DFT results

Compound	Space group	Case	Method	Volume [Å^3/atom]	experiment
Cu$_3$AgPb$_2$Te$_6$	#1	under uniaxial strain of -1.5% in the [001] direction	SevenNet-0 (machine-learned potential)	32	-
rock-salt molybdenum mononitride	-	-	r2SCAN	10	MoN (P63mc): volume = 10.01 Å³/atom (diffraction)
tristrontium dinitride (Sr$_3$N$_2$)	#167	-	N12	22	-
Be3Hg3SeTe5	P3m1	-	PBEsol	27	-
Sc$_5$GeS$_4$	#87	-	r2SCAN	18	-
xenon (Xe)	#194	-	PET-OMAD-S+D3(BJ) (machine-learned potential)	55	-
V$_2$Ir$_3$Zn	#123	-	PBEsol	14	-
Pb$_3$CdS$_4$	#25	-	r2SCAN	26	-
BaSrYNbO$_6$	#82	-	PBEsol	14	-
C10H6Br2AgI4N2	P-1	at 1 GPa	r2SCAN+D3(BJ)	17	-
PbOsF$_6$	#166	-	HSE06	14	-
BaMg$_2$AsBi	#156	-	HSE06	30	-